| Compound | Space group | Case | Theory | Remark | Result | lab value |
|---|---|---|---|---|---|---|
| monoclinic GaTe | - | - | RPBE | it relaxed far from the starting structure | highest phonon at Γ with LO-TO splitting 262 cm⁻¹ | - |
| HoN | Fm-3m | - | DFT-PBEsol | - | formation energy -1.89 eV per atom | formation enthalpy -356 kJ/mol (rock salt) |
| α-As2Te3 | C2/m | - | DFT-PBEsol | - | elastic constant C33 51.2 GPa; elastic constant C44 45.8 GPa; elastic constant C66 16.7 GPa | - |
| shandite Co3Sn2S2 | - | - | OFR2 | - | spin moment of Co 0.38 μB | ordered moment 0.33 μB (rhombohedral shandite, single crystal, for Co, 10 K, SQUID hysteresis loop) |
| Ce3Pd3Bi4 | I-43d | - | hybrid DFT (HSE06) | - | formation energy -1.05 eV per atom | - |
| altaite (PbTe) | - | - | DFT (LDA) | without LO-TO splitting | highest zone-center phonon frequency 47 cm⁻¹ | highest zone-centre phonon 31.7 cm⁻¹ (a transverse optical mode, at 300 K) |
| 8H hexagonal perovskite LiBa4Ta3O12 | - | - | revPBE | of the electrons alone, at long wavelengths | refractive index 2.14; birefringence 0.0756 | - |
| Ba3NiTa2O9 | P-3m1 | on the r2SCAN structure | hybrid DFT (HSE06) | on the structure from r²SCAN | electronic permittivity 4.35 | - |
| cubic perovskite RbCoF3 | - | - | rVV10 | the highest polar mode's | TO phonon at Γ 374 cm⁻¹ | - |
| Mg10Si3O14(OH)4 | Pnn2 | - | revTPSS | - | bulk modulus 145 GPa | Mg10Si3O14(OH)4 (superhydrous phase B, Pnnm): bulk modulus 132.2 GPa (300 K, Birch-Murnaghan fit, pressure derivative fixed at 5.8, in situ X-ray diffraction) |
| marcasite CrSb2 | - | - | DFT-PBEsol | - | volume 21.9 Å³ per atom | volume 22.59 Å³/atom (diffraction) |
| rhombohedral V2O3 | - | - | hybrid DFT (HSE06) | - | elastic constant C33 355 GPa; elastic constant C44 97.8 GPa; elastic constant C66 100 GPa | C33 316 GPa (high-temperature metallic phase, 298 K), C44 80 GPa (high-temperature metallic phase, 273 K) |
| CeCu2Si2 | I4/mmm | - | DFT (r2SCAN) | - | bulk modulus 113 GPa | bulk modulus 110 GPa |
| Li3Al2 | R-3m | - | vdW-DF3-opt2 | - | lattice constant a 4.441 Å; lattice constant c 13.973 Å | a = 4.482, c = 14.18 Å (powder X-ray diffraction) |
| cubic diamond (C) | - | - | vdW-DF-cx | - | elastic constant C33 1053 GPa; elastic constant C44 564 GPa; elastic constant C66 564 GPa | C44 578 GPa (single crystal, 300 K) |
| TlGaTe2 | I4/mcm | - | revTPSS | - | computed band gap 0.32 eV | band gap 0.84 eV (thermal gap from electrical transport) |
| rock-salt CsF | Fm-3m | - | AM05 | - | volume 27.7 Å³ per atom | volume 27.11 Å³/atom (diffraction) |
| Cs2AgVS4 | Fddd | structure relaxed with r2SCAN+rVV10 | G0W0 from r²SCAN | - | computed least direct gap 3.02 eV | - |
| CdI2-type HfTe2 | - | - | AM05 | - | lattice constant a 3.877 Å; lattice constant c 6.884 Å | a = 3.949, c = 6.651 Å (octahedral coordination) |
| SrO2 | I4/mmm | - | DFT-PBEsol | - | volume 13.6 Å³ per atom | volume 13.76 Å³/atom (diffraction) |
| Heusler Pd2HfIn | - | - | rev-vdW-DF2 | - | formation energy -0.69 eV per atom | - |
| zinc-blende InAs | - | - | hybrid DFT (HSE06) | of the electrons alone, at long wavelengths | refractive index 3.51; birefringence 0.000 | refractive index 3.44 (zincblende) |
| Ni2HfGa | Fm-3m | - | revPBE+D3 | - | lattice constant a 6.001 Å | a = 6.045 Å (diffraction) |
| Ca3Fe2Si3O12 | Ia-3d | - | BLYP | - | formation energy -2.65 eV per atom | formation enthalpy -5771 kJ/mol (andradite, 298.15 K) |
| scheelite-type KIO4 | - | - | revPBE+D3 | - | electronic permittivity 2.68 | - |
| Zn2MoO4(SeO3) | P21 | r2SCAN-optimized structure | G0W0 from HSE06 | - | computed band gap 6.62 eV | - |
| chalcopyrite CdSnAs2 | - | - | optB88-vdW | - | elastic constant C33 66.3 GPa; elastic constant C44 30.3 GPa; elastic constant C66 29.5 GPa | - |
| LiNbO3-type LiTaO3 | - | r2SCAN-optimized structure | HSE06 with spin-orbit coupling | - | computed band gap 5.31 eV | band gap 4.7 eV |
| P2Se5 | P21/c | structure relaxed with r2SCAN+rVV10 | PBE0 | - | computed least direct gap 2.68 eV | - |
| rock-salt CaTe | Fm-3m | - | DFT-PBE | - | volume 32.7 Å³ per atom | volume 31.93 Å³/atom (diffraction) |
| Cs2ZnGe3S8 | P21/c | - | PBE+D3 | it relaxed far from the starting structure | computed band gap 2.05 eV | Cs2ZnGe3S8 (phase not stated): band gap 3.32 eV |
| Ag | Fm-3m | - | LAK | - | longitudinal speed of sound 3.18 km/s; transverse speed of sound 1.49 km/s; Debye temperature 183 K | longitudinal speed of sound 3700 m/s (298 K, approximate typical value), transverse speed of sound 1.61 km/s (polycrystal, 295 K), Debye temperature 215 K (fcc) |